Simulation summary

Substitutional molybdenum on the tungsten site in hexagonal tungsten monocarbide in P6̄m2, No. 187 (rich limits set by the pure elements or spontaneous vacancies, ignoring other compounds) was studied in r2SCAN (remark: not checked against measurements), where its solution energy of Mo under W-rich conditions, relative to bulk Mo equals 0.04 eV and its solution energy of Mo under C-rich conditions, relative to bulk Mo equals -0.42 eV.

Within CCSD(T)//ωB97X-D3(BJ), the gas-phase ion-pair formation e⁻ + SiH2ClBr → SiH2Cl⁺ + Br⁻ + e⁻ (remark: not checked against measurements) is found to have a thermodynamic threshold energy at 0 K of 8.55 eV.

Within PBEsol, orthorhombic CaGe in Cmcm, No. 63 (r2SCAN structure, axes c < a < b) is found to have a G/A (ballistic) across (001) of 0.380 ×10¹⁵ S/m², a G/A (ballistic) across (100) of 0.261 ×10¹⁵ S/m², a G/A (ballistic) across (010) of 0.192 ×10¹⁵ S/m², a G/A (ballistic) across (110) of 0.265 ×10¹⁵ S/m², a G/A (ballistic) across (101) of 0.341 ×10¹⁵ S/m² and a G/A (ballistic) across (011) of 0.362 ×10¹⁵ S/m².

Within PBE0-D3(BJ)//ωB97X-D3(BJ), the gas-phase ion-pair formation e⁻ + SiMe(SiH3) → Si(SiH3)⁺ + CH3⁻ + e⁻ (remark: not checked against measurements) is found to have a thermodynamic threshold energy at 0 K of 10.81 eV.

Within ωB97M-V/C-PCM//B3LYP-D4, H₃PO₄-induced splitting of TaO(OH)₂-OTaO(OH)₂ (Ta₂O₅ model cluster) at its Ta–O bond under aqueous conditions (3 further explicit waters, etchant at 1 mol/L, a path on which the metal first binds the new group) (remark: this method missed its lab check; the metal has fewer neighbors than in many solids, so may react far more easily than its film; the metal may hold too few waters; ωB97M-V's barriers on metals are below measured ones; forms with a further bridge, which can be much lower, were left out) is found to have a free energy of activation ΔG_act (25 °C, max. rise from reactants or any prior minimum, even off-path) of 79.2 kJ mol⁻¹ and a log10 of the Eyring rate constant per bond (s⁻¹) at 25 °C and 1 M etchant of -1.1.

gaseous AsH2(NEtMe) (name: (ethylmethylamino)arsine) was studied in B2GP-PLYP-D3(BJ)//ωB97X-D3(BJ) (remark: not checked against measurements; spin-contaminated; the ion is at best metastable), where its negative-ion vertical detachment energy equals 0.97 eV.

the gas-phase protolysis Ru(C2H5)Cp(CO)2 + HCl → RuCpCl(CO)2 + C2H6 was studied in ωB97M-V on a saddle from the learned potential OrbMol-v2 (remark: not checked against measurements; DFT didn't confirm this saddle), where its TS electronic energy relative to the isolated reactants (singlet surface, step 2 of 2) equals 51.5 kJ mol⁻¹.

B20 PtAl was studied in optB88-vdW//rev-vdW-DF2, where its ΔHf equals -1.05 eV/atom. In experiments on it, the formation enthalpy is -199.9 kJ/mol, or -1.036 eV/atom (quoted from the de Boer and Pretorius compilations).

The reaction MoCl5 → MoCl4* + Cl* at a full inhibitor layer of 1,2,4-triazole (bound by triazole → C2H2N3* + ½ H2; 5.6 per nm²) on TiN(100) (clean surface) (1.78 nm² cell) was studied in r²SCAN+rVV10 (remark: not checked against measurements; its electronic state is in doubt), where its ETS relative to the separated reactants equals 0.35 eV, its energy barrier with respect to the adsorbed state equals 1.66 eV, its increase in TS energy caused by the inhibitor, relative to the uninhibited surface, each at its best site equals 5.98 eV and its reaction energy from the separated reactants to the adsorbed products equals -1.40 eV.

Within HSE06, missing O atom with N added, near the boundary of amorphous SiO₂ on amorphous InGaZnO₄ (model 2) (2.3 Å into the amorphous InGaZnO4 from interface 1) (remark: one site in one model) is found to have a M_tot (spin) for charge state -1 of 0.00 μB, a nearest-neighbor distance of the N atom, to Ga, charge state -1 of 1.914 Å and a q_IAO(N), charge state -1 of -1.12 e.

Within PBEsol + non-self-consistent spin-orbit coupling on rescaled r²SCAN geometries, a freestanding nanowire (growth direction [21̄1̄0], diameter 0.48 nm) of hexagonal niobium disilicide in P6₂22, No. 180 (6 atoms per repeat, as Nb2Si4, 300 K, current along the wire) (remark: not checked against measurements; partly reconstructed from the ideal cut) is found to have a conductance in the ballistic limit (Fermi energy shifted by -0.2 eV) of 0.996 G₀, a conductance in the ballistic limit (Fermi energy shifted by -0.1 eV) of 0.863 G₀, a conductance in the ballistic limit (Fermi energy shifted by +0.1 eV) of 1.78 G₀ and a conductance in the ballistic limit (Fermi energy shifted by +0.2 eV) of 2.96 G₀.

A C atom (bonded to H, 2 C and Ru; one of 9 alike) of intact adsorbed RuCp2 on Ir(111) surface with a 1/4 ML (2×2) oxygen overlayer in fcc hollow sites (coverage 0.98 per nm²) was studied in PBEsol ΔSCF on r²SCAN+rVV10 geometries (remark: its lab check passed, but had no case like this; partly dissociated, with a bond stretched by over 18%; the hole is probably overscreened in this small cell), where its EB(C 1s) (EF = 0, calibrated to one experimental line) equals 285.22 eV.

An O atom (bonded to 1 In and 3 Zn; 3.49 Å from the defect) at interstitial H (charge +1; as a hydroxyl; nearest metals Zn at 2.5 Å, Zn at 2.6 Å, In at 2.6 Å, In at 2.6 Å and Zn at 2.8 Å) in amorphous In-Zn oxide (In:Zn = 1:2) was studied in r2SCAN (remark: such values missed their lab check; a learned potential made the glass), where its ¹⁷O C_Q equals -1.91 MHz and its electric-field-gradient (EFG) asymmetry η equals 0.84.

Within PBEsol ΔSCF on r²SCAN+rVV10 geometries, a surface Hf atom (bonded to 6 O and H; 3.3 Å below the adsorbate-free surface's top heavy atom) beside intact adsorbed SiHMe3 on amorphous HfO₂ with a surface OH density of 6.7 nm⁻² (coverage 0.84 per nm²) (remark: its lab check passed, but had no case like this; one small patch, and a learned potential made the glass; less sure for a transition metal in a compound) is found to have a hafnium 4f7/2 core-electron binding energy shift (ΔCEBE) from the same level in the substrate of 0.19 eV.

near-interface oxygen vacancy in a-Al₂O₃/a-InGaZnO₄ (1.5 Å into the amorphous InGaZnO4 from interface 1, at a site bonded to 1 Ga + 2 In) was studied in TASK (remark: one site in one model; a metastable level in HSE06; the glass itself may hold the carrier; the carrier is trapped on other atoms nearby; the same calculation in HSE06 missed its lab check), where its Et − Ev (+1/0), a-InGaZnO₄ equals 1.93 eV.

the gas-phase abstraction Si(CH3)3(N(CH3)2) + H → Si(CH2)(CH3)2(N(CH3)2) + H2 was studied in transition-state theory with Eckart tunneling on PW6B95-D3(BJ)//ωB97X-D3(BJ), where its log₁₀ of the second-order rate constant (cm³ molecule⁻¹ s⁻¹) in the infinite-pressure limit at 100 °C equals -14.5, its log₁₀ of the second-order rate constant (cm³ molecule⁻¹ s⁻¹) in the infinite-pressure limit at 200 °C equals -13.8, its log₁₀ of the second-order rate constant (cm³ molecule⁻¹ s⁻¹) in the infinite-pressure limit at 300 °C equals -13.3 and its log₁₀ of the second-order rate constant (cm³ molecule⁻¹ s⁻¹) in the infinite-pressure limit at 400 °C equals -12.9.

Within HSE06-D3(BJ)//r²SCAN+rVV10, the reaction O-H* + O-SiHCl2* → (O)2SiHCl* + HCl (later ligand exchange; following O-H* + SiHCl3 → O-SiHCl2* + HCl; the grafted Si is bonded to one O of the surface) on hydroxylated α-Al2O3(0001), with 15.3 bridging OH per nm² (1.37 nm² cell) (remark: r2SCAN+rVV10 missed its lab check on barriers) is found to have a forward activation energy of 0.42 eV, an Ea,rev (from adsorbed products) of 0.15 eV and an overall activation energy, largest rise from any state to a later one, with desorption included of 0.61 eV.

Within HSE06, an O atom (bonded to 1 Si at 1.61 Å and 1 Hf at 1.96 Å with an angle of 133°; 1.3 Å into the amorphous SiO2 from the SiO2/HfO2 interface nearest the channel's lower face) in a stack of La-doped HfO2/SiO2 on Si(001) (remark: one small model of the interface) is found to have an IAO partial charge on O in the ground state of -0.84 e.

Within RPBE, orthorhombic titanium disilicide in Fddd, No. 70 (C54 structure, axes b < a < c, in tension along [001], other stresses relaxed) (remark: past the first instability in r2SCAN) is found to have a tensile stress (true) at 25% extension of 27.4 GPa.

Within ωB97X-D3(BJ), gaseous Co(OMe)2 (name: dimethoxocobalt) is found to have an energy of zero-point vibrations of 2.249 eV.

A metal with a share of the trapped electrons at interstitial H (charge -1; with two electrons trapped on metals) in reduced-density amorphous InGaZnO₄ (ρ = 4.75 g cm⁻³) was studied in HSE06 on r²SCAN geometries (remark: such values missed their lab check, which had only other elements; a learned potential made the glass; some sites may ionize in a larger cell; some sites include a lasting rearrangement of the glass; most sites are probably less stable than at charge +1), where its 6-site mean of the magnitude of C_Q = eQV_zz/h for In-115 bound to 4 O equals 300 MHz and its 3-site mean of the magnitude of C_Q = eQV_zz/h for In-115 bound to 5 O equals 253 MHz.

Within scalar-relativistic r²SCAN, a single gas-phase pair of neutral B and Y atoms (lowest electronic state found, spin-unrestricted) is found to have a ⟨S^2⟩ at 0.9 Å separation of 0.00, a ⟨S^2⟩ at 1 Å separation of 0.00, a ⟨S^2⟩ at 1.1 Å separation of 0.00, a ⟨S^2⟩ at 1.2 Å separation of 0.00, a ⟨S^2⟩ at 1.3 Å separation of 0.00 and a ⟨S^2⟩ at 1.4 Å separation of 0.00.

Within RPBE//r²SCAN+rVV10, the etch step (*O)3Si(OH) + HF(g) → (*O)2SiF(OH) + *OH (HF breaking the Si-O back bond) on amorphous SiO2 with 4.1 OH per nm² (at a site where one Si atom starts bonded to O at 1.60, O at 1.63, O at 1.64, O at 1.64 Å, 1.45 nm² cell) (remark: not checked against measurements; one patch of a glass that a learned potential made; one site of one small amorphous model; the surface is metastable, as it has a lower form) is found to have an adsorption energy of the reactant in the initial state, negative when bound of -0.27 eV, a ΔE_rxn (separated reactants → product) of -1.05 eV and a ΔE_rxn (separated reactants → product, most favourable site found) of -1.27 eV.

Within r2SCAN, an H atom (neighbours Ga at 1.55 Å (which has 3 O), Ga at 2.18 Å (3 O); nearest O at 2.46 and 2.74 Å) at an O vacancy holding one H (charge 0; as H on metal; the missing O was bonded to 3 Ga; nearest metals Ga at 1.7 Å, Ga at 1.8 Å, Ga at 2.0 Å, Ga at 3.2 Å and Ga at 3.5 Å) in non-crystalline Ga-Zn oxide of metal composition Ga:Zn = 5:1 (remark: a learned potential made the glass; this form is never the stable one in HSE06) is found to have a s contribution to the local spin moment in the PAW sphere of 0.029 electrons.